First-principles data

At the PBE+D3(BJ) level, WMo₃S₄Se₄ [P3m1, no. 156] (+1% biaxial strain in the (0001) plane) shows an average volume per atom of 19 Å3/atom. At the PBE+U level, SrNiGeO₄ [Pnma, no. 62] shows an average volume per atom of 14 Å3/atom. According to GGA-PBE, InGa₂AlO₆ [R3, no. 146] (-0.75% biaxial strain in the (0001) plane) has an average volume per atom of 10 Å3/atom. At the GGA-PBE level, beta-ZrMo₂O₈ (-1.5% biaxial strain in the (010) plane) shows an average volume per atom of 13 Å3/atom. When unstrained ZrMo2O8 (C2/c) is measured, the volume is 13.00 Å³/atom (diffraction). According to CHGNet 0.3.0 (machine-learned potential), SrRuO₃ [Imma, no. 74] has an average volume per atom of 13 Å3/atom. Measurements on SrRuO3 (Pnma) find a volume of 12.08 Å³/atom (diffraction). At the PET-OMat-S (machine-learned potential) level, PtPdSi₂ [P2₁/m, no. 11] (-1% uniaxial strain along [100]) shows an average volume per atom of 15 Å3/atom. At the DFT-LDA level, MoAl [P-6m2] shows an average volume per atom of 15 Å3/atom. According to r2SCAN meta-GGA, Pb₃HfSn₂S₉ [Cmmm, no. 65] has an average volume per atom of 25 Å3/atom. At the GGA-PBE level, InAsS₂ [P6̄m2, no. 187] shows an average volume per atom of 24 Å3/atom. At the PET-OMat-S (machine-learned potential) level, CsPbI3 [Pm-3m] shows an average volume per atom of 52 Å3/atom. Experiment gives CsPbI3 (Pnma) a volume of 44.39 Å³/atom (293 K, diffraction). According to r²SCAN+D4, CuAu-type InGaAs₂ has an average volume per atom of 25 Å3/atom. At the PET-OMat-S+D3(BJ) (machine-learned potential) level, B1 CaSe (+0.75% uniaxial strain along [110]) shows an average volume per atom of 25 Å3/atom. At the SevenNet-l3i5 (machine-learned potential) level, Mg₂Zn₂S₃Se [P3m1, no. 156] shows an average volume per atom of 23 Å3/atom. According to GGA-PBEsol, V₂HfTa₂C₅ [Immm, no. 71] (+1.6% biaxial strain in the (010) plane) has an average volume per atom of 11 Å3/atom. At the GGA-PBE level, chalcopyrite ZnGeAs₂ (+1.5% uniaxial strain along [001]) shows an average volume per atom of 24 Å3/atom. In experiments on unstrained ZnGeAs2 (I-42d), the volume is 22.40 Å³/atom (diffraction). At the GGA-PBEsol level, GaVC₂ [Cm, no. 8] (+3% biaxial strain in the (001) plane) shows an average volume per atom of 12 Å3/atom.